Calculated properties

We ran HSE on WRu2Ni in P4/mmm, no. 123 (-2% uniaxial strain parallel to [001]) and found that its atomic volume is 13.1 Å^3/atom.
When AgAu5In2 in I4/mmm, no. 139 is calculated with HISS (remark: doubtful: it relaxed to a cell whose proportions differ from the given one's by over 8%), the atomic volume is 18.3 Å^3/atom.
We ran MACE-MPA-0 (machine-learned potential) on Sr3GeO in Imma, no. 74 (remark: without LO-TO splitting) and found that its top zone-centre optical mode is 309 cm-1.
When NbNO in I4_1md, no. 109 is calculated with optB88-vdW, the computed VBM–CBM gap is 1.03 eV. As measured, NbNO (P21/c) has a band gap of 2.1 eV (film).
We ran LDA on Ta5V3W2Ru2 in I4mm (remark: doubtful: it includes the strain energy of another functional's geometry) and found that its formation energy is -0.17 eV per atom.
When ScNbRh4 in F-43m, no. 216 is calculated with r2SCAN+rVV10, the formation energy is -0.42 eV per atom.
When calcium disulfide in Immm, no. 71 is calculated with r2SCAN+D3(BJ), the atomic volume is 23.1 Å^3/atom.
We ran LDA on Ca4SSe3 in P4/mmm, no. 123 and found that its computed VBM–CBM gap is 1.77 eV.
We ran HSE06+D3(BJ) on HfSnS4 in P-3m1, no. 164 and found that its computed minimum direct band gap is 2.567 eV.
When Sr2LaTaSe6 in R-3, no. 148 (with the lattice vectors of Ba2LaTaSe6) is calculated with TPSSh, the computed VBM–CBM gap is 1.32 eV.
We ran HSE on K2NaInI4 in P2/m, no. 10 (under uniaxial strain of +1.5% in the [010] direction, other dimensions fixed) and found that its computed minimum direct band gap is 3.588 eV.
We ran r2SCAN+D3(BJ) on Te4As3PI4 in P3m1, no. 156 (remark: without LO-TO splitting) and found that its top zone-centre optical mode is 258 cm-1.